First-principles data

Within GGA-PBEsol, orthorhombic Ta2NbWAl12 (#47) (remark: without LO-TO splitting) is found to have a maximum zone-center phonon frequency (no LO-TO splitting) of 382 cm^-1.
Within EAM (force field), FeCo2Ni4Au (Pmm2) (remark: without LO-TO splitting) is found to have a maximum zone-center phonon frequency (no LO-TO splitting) of 289 cm^-1.
In the lab, unstrained ZnO (P63mc) shows a highest zone-centre phonon of 551.7 cm⁻¹ (single crystal, 10 K, inelastic neutron scattering). Within CHGNet 0.3.0 (machine-learned potential), zincite (ZnO) (-1.2% uniaxial strain along [0001]) (remark: without LO-TO splitting) is found to have a maximum zone-center phonon frequency (no LO-TO splitting) of 475 cm^-1.
Within SevenNet-l3i5 (machine-learned potential), cubic AlCu (#221) (remark: without LO-TO splitting) is found to have a maximum zone-center phonon frequency (no LO-TO splitting) of 210 cm^-1.
Within MACE-MPA-0 (machine-learned potential), monoclinic Mg5S4Se (#8) (remark: without LO-TO splitting) is found to have a maximum zone-center phonon frequency (no LO-TO splitting) of 342 cm^-1.
hexagonal TiSiO4 (#187) (+1% uniaxial strain along [11-20]) was studied in GGA-PBE (remark: without LO-TO splitting), where its maximum zone-center phonon frequency (no LO-TO splitting) equals 1164 cm^-1.
ScPO4 (I-4) (on the lattice of AlPO4) was studied in PBE+D3(BJ)-ATM (remark: without LO-TO splitting), where its maximum zone-center phonon frequency (no LO-TO splitting) equals 996 cm^-1.
orthorhombic TaWSi4 (#65) (-1.5% uniaxial strain along [001]) was studied in r²SCAN (remark: without LO-TO splitting), where its maximum zone-center phonon frequency (no LO-TO splitting) equals 405 cm^-1.
orthorhombic Mg3SeTe2 (#44) (+2.25% biaxial strain in the (010) plane, other dimensions held) was studied in r²SCAN (remark: without LO-TO splitting), where its maximum zone-center phonon frequency (no LO-TO splitting) equals 271 cm^-1.
monoclinic Li2TaNbO6 (#5) was studied in GGA-PBEsol (remark: without LO-TO splitting), where its maximum zone-center phonon frequency (no LO-TO splitting) equals 761 cm^-1.
Within PET-MAD-S 1.6 (machine-learned potential), Zn2SeTe (P3m1) (-1% biaxial strain in the (11-20) plane) (remark: without LO-TO splitting) is found to have a maximum zone-center phonon frequency (no LO-TO splitting) of 212 cm^-1.
Within MACE-MPA-0 (machine-learned potential), monoclinic InScSi2O7 (#5) (remark: without LO-TO splitting) is found to have a maximum zone-center phonon frequency (no LO-TO splitting) of 1083 cm^-1.
Y2SnSiO7 (Cm) was studied in MACE-MPA-0 (machine-learned potential) (remark: without LO-TO splitting), where its maximum zone-center phonon frequency (no LO-TO splitting) equals 915 cm^-1.
Within PET-OMat-S (machine-learned potential), a freestanding sheet of BiSbS3 (remark: without LO-TO splitting) is found to have a maximum zone-center phonon frequency (no LO-TO splitting) of 266 cm^-1.
Within GGA-PBE, Mg2ZrTiS6 (R3) (-1% uniaxial strain along [11-20]) (remark: without LO-TO splitting) is found to have a maximum zone-center phonon frequency (no LO-TO splitting) of 348 cm^-1.
Experimentally, unstrained PbTiO3 (tetragonal, P4mm) has a highest zone-centre phonon of 794 cm⁻¹ (single crystal, A1(LO3) mode, Raman). Within GGA-PBE, tetragonal perovskite PbTiO3 (-0.75% uniaxial strain along [001]) (remark: without LO-TO splitting) is found to have a maximum zone-center phonon frequency (no LO-TO splitting) of 747 cm^-1.
Within SevenNet-0 (machine-learned potential), tetragonal KBaTi2O6 (#123) (remark: without LO-TO splitting) is found to have a maximum zone-center phonon frequency (no LO-TO splitting) of 548 cm^-1.
Within r²SCAN, Pb2HfZrO6 (P4/mmm) (remark: without LO-TO splitting) is found to have a maximum zone-center phonon frequency (no LO-TO splitting) of 762 cm^-1.
SnSiGe2 (I-42d) (+1% uniaxial strain along [001]) was studied in GGA-PBE (remark: without LO-TO splitting), where its maximum zone-center phonon frequency (no LO-TO splitting) equals 369 cm^-1.
Within SevenNet-0 (machine-learned potential), Ag2CoSn (Pm) (remark: doubtful: it relaxed to a cell whose proportions differ from the given one's by over 8%; without LO-TO splitting) is found to have a maximum zone-center phonon frequency (no LO-TO splitting) of 186 cm^-1.
Within SevenNet-l3i5 (machine-learned potential), rhombohedral Mg3Al2O6 (#160) (remark: without LO-TO splitting) is found to have a maximum zone-center phonon frequency (no LO-TO splitting) of 703 cm^-1.
TiWO5 (Amm2) was studied in PET-OMat-S (machine-learned potential) (remark: without LO-TO splitting), where its maximum zone-center phonon frequency (no LO-TO splitting) equals 808 cm^-1.
rock-salt TiC (Fm-3m) was studied in MEAM (force field) (remark: without LO-TO splitting), where its maximum zone-center phonon frequency (no LO-TO splitting) equals 695 cm^-1.
Within PET-OMat-S (machine-learned potential), Cr3CoAs4 (P2/m) (remark: without LO-TO splitting) is found to have a maximum zone-center phonon frequency (no LO-TO splitting) of 281 cm^-1.
Within GGA-PBE, hexagonal MoRu (#187) (-3.6% biaxial strain in the (0001) plane, other dimensions held) (remark: without LO-TO splitting) is found to have a maximum zone-center phonon frequency (no LO-TO splitting) of 186 cm^-1.
MgZnO2 (P3m1) (+3% biaxial strain in the (0001) plane, other dimensions held) was studied in GGA-PBE (remark: without LO-TO splitting), where its maximum zone-center phonon frequency (no LO-TO splitting) equals 481 cm^-1.
Within GGA-PBE, a freestanding sheet of Al2SeS (on the lattice of Ga2SeS) (remark: without LO-TO splitting) is found to have a maximum zone-center phonon frequency (no LO-TO splitting) of 458 cm^-1.
monoclinic PdFe (#12) was studied in EAM (force field) (remark: without LO-TO splitting), where its maximum zone-center phonon frequency (no LO-TO splitting) equals 251 cm^-1.
Within PBE+D3(BJ), 1T-HfSe2 (P-3m1) (-0.5% uniaxial strain along [11-20]) (remark: without LO-TO splitting) is found to have a maximum zone-center phonon frequency (no LO-TO splitting) of 221 cm^-1.
tetragonal Ca2PbSnO6 (#123) was studied in SevenNet-0 (machine-learned potential) (remark: without LO-TO splitting), where its maximum zone-center phonon frequency (no LO-TO splitting) equals 737 cm^-1.
In the lab, CsF (Fm-3m) shows a highest zone-centre phonon of 127 cm⁻¹ (film, far-infrared transmission). rock-salt CsF (#225) (+3% biaxial strain in the (001) plane) was studied in r²SCAN (remark: without LO-TO splitting), where its maximum zone-center phonon frequency (no LO-TO splitting) equals 145 cm^-1.
monoclinic HfPtSe4 (#10) was studied in SevenNet-0+D3(BJ) (machine-learned potential) (remark: without LO-TO splitting), where its maximum zone-center phonon frequency (no LO-TO splitting) equals 204 cm^-1.